Computed values

ordered In0.25Ga0.75Se0.75S0.25 (space group P3m1), -2.4% biaxial strain in (0001), no Poisson relaxation | PBE+D3(BJ) | computed min. direct gap 1.129 eV
SnTiSr2O6 (space group P4/mmm), P = 8 GPa | HSE06+D3(BJ)-ATM | computed min. direct gap 3.990 eV
marcasite-type iron diselenide | PBE | computed min. direct gap 0.995 eV
ordered BiBr0.5I0.5Cl2, freestanding sheet, under an in-plane biaxial strain of +1% | HSE06@PBE | computed min. direct gap 3.933 eV
AlInGa2O6 (space group P-3m1) | HSE06@PBE | computed min. direct gap 3.852 eV
cubic potassium niobate | LDA | computed min. direct gap 2.131 eV
ordered W0.75Mo0.25S2 (space group Imm2), (010) plane strained biaxially by -2% | PBE | computed min. direct gap 1.424 eV; vs expt.: W0.75Mo0.25S2 (alloy, P63/mmc): band gap = 2.27 eV (1 layer, 300 K, scanning tunnelling spectroscopy)
SrLi4Se2Br2 (space group P4/mmm), uniaxially strained by +1.5% along [110], zero transverse strain | HSE06@PBE | computed min. direct gap 3.640 eV
ordered PbS0.2Te0.8 (space group I4/mmm), P = 2 GPa | PBEsol | computed min. direct gap 0.178 eV
ordered GeS0.25Se0.5Te0.25 (space group Pm), -2% strain applied along the [010] axis | r²SCAN+rVV10 | computed min. direct gap 0.932 eV
ordered Mg0.5Cd0.5S (space group R-3m) | GW (G0W0@PBE) | computed min. direct gap 2.606 eV
AlGaIn5N7 (space group R3m), (0001) plane strained biaxially by +2.4% | HSE06+D3(BJ)-ATM | computed min. direct gap 0.822 eV